formula & symmetry & system & method & remark & calculated minimum direct band gap [eV] & measured \\
\hline
InGaN$_2$ & P$\bar{4}$m2 & - & GW (G0W0 from PBE) & - & 0.699 & In0.5Ga0.5N (alloy, wurtzite, P63mc): band gap = 1.75 eV (film, 295 K, optical absorption) \\
Sn2Ge2SSe3 & Pm & +1.2% uniaxial strain along [100] & PBEsol0 & - & 1.970 & - \\
YCuOS & Pmm2 & +2.4% (001) biaxial strain, out-of-plane dimension fixed & revPBE & doubtful: the gap is so narrow that the bands may be crossed or inverted & 0.448 & - \\
niobium pentoxide & I4/mmm & - & PBEsol & - & 0.988 & Nb2O5 (orthorhombic, Pbam): band gap = 3.5 eV \\
WMoS$_2$Se$_2$ & P3m1 & -3.6% equibiaxial strain in (0001) & HSE06@PBE & - & 1.339 & WMoS2Se2 (alloy, P63/mmc): optical gap = 1.74 eV (nanostructure, UV-Vis absorbance) \\
elpasolite NaCs$_{2}$SbCl$_{6}$ & - & - & HSE06 & - & 4.082 & - \\
ZrSe3 & P21/m & - & r2SCAN+D3(BJ) & - & 0.904 & - \\
Pb$_2$SnTi$_3$O$_9$ & P$\bar{3}$m1 & - & PBEsol & - & 1.328 & - \\
wurtzite magnesium telluride & P6$_3$mc & - & r2SCAN0 & - & 4.370 & band gap = 3.49 eV (β, wurtzite, direct) \\
Al$_3$PAs$_2$ & P3m1 & in the Ga$_3$PAs$_2$ lattice & LDA & - & 2.125 & - \\
HZO & P$\bar{4}$m2 & uniaxial [001] strain of -0.8% & optB88-vdW & - & 4.306 & - \\
Ba$_2$TiSnO$_6$ & P4/mmm & - & RPBE & - & 2.126 & - \\
3C-silicon carbide & F$\bar{4}$3m & uniaxial [110] strain of +3% & LDA (VWN) & - & 4.242 & unstrained SiC (cubic, F-43m): smallest direct gap = 6.0 eV (300 K) \\
β-lithium orthovanadate & - & uniaxial [010] strain of +1.6% & PBEsol & - & 3.922 & unstrained Li3VO4 (Pmn21): optical gap = 3.87 eV (single crystal, UV-visible transmission edge) \\
NaLiB$_2$F$_8$ & Amm2 & - & HSE06@PBE & - & 10.71 & - \\
Ba$_8$As$_4$OH$_2$ & I4/mmm & +1% [001] uniaxial strain, lateral dimensions fixed & PBEsol & - & 0.581 & - \\
rock-salt lithium hydride & - & +2% [111] uniaxial strain, lateral dimensions fixed & HSE06@PBE & - & 3.994 & - \\
Ge$_5$SiN$_8$ & R$\bar{3}$m & - & PBEsol & - & 2.128 & - \\
Zr$_3$GeO$_8$ & I$\bar{4}$2m & +1.6% equibiaxial strain in (001) & PBEsol & - & 3.985 & - \\
rhombohedral perovskite potassium niobate & - & - & GW (G0W0 from PBE) & - & 4.834 & - \\
RbNaSeO$_4$ & P$\bar{3}$m1 & - & optB88-vdW & - & 3.640 & - \\
SnSiGe & Cm & +1.6% equibiaxial strain in (100) & HSE06 & - & 0.433 & - \\
cubic diamond (carbon) & - & -1.5% equibiaxial strain in (001) & HSE06 & - & 6.923 & unstrained C (diamond, Fd-3m): smallest direct gap = 7.2 eV (298 K) \\
AlBN2 & Pmm2 & at 4.5 GPa & rev-vdW-DF2 & - & 2.499 & - \\
cubic indium germanate & - & +1% equibiaxial strain in (110) & PBE+D3 & - & 1.430 & unstrained In2Ge2O7 (C2/m): band gap = 4.43 eV \\
NaTaO3 & Amm2 & - & r²SCAN & - & 3.705 & NaTaO3 (orthorhombic perovskite, Pnma): band gap = 4.0 eV \\
SnGeSe$_2$ & Cmc2$_1$ & - & HSE06 & doubtful: the step to a band edge, which was taken from another method's bands, may not hold here & 0.439 & - \\
2H-tin disulfide & P$\bar{3}$m1 & -1.2% equibiaxial strain in (0001) & r2SCAN+D3(BJ) & - & 2.262 & unstrained SnS2 (CdI2 type (C6), P-3m1): smallest direct gap = 2.88 eV (direct transition, optical absorption) \\
sodium bismuth sulfide & R$\bar{3}$m & - & PBE & - & 1.612 & NaBiS2 (alloy, Fm-3m): band gap = 1.4 eV (nanostructure, optical absorption) \\
Ge3N4 & P31c & +3% biaxial strain in the (0001) plane & PBE0 & - & 3.890 & - \\
CsAu3O2 & P-3m1 & -2.25% biaxial strain in the (10-10) plane, other dimensions held & vdW-DF-cx & doubtful: it relaxed to a cell whose proportions differ from the given one's by over 8% & 1.528 & - \\
SnGe$_2$O$_6$ & C222 & in the SnSi$_2$O$_6$ lattice & TPSS & - & 3.214 & - \\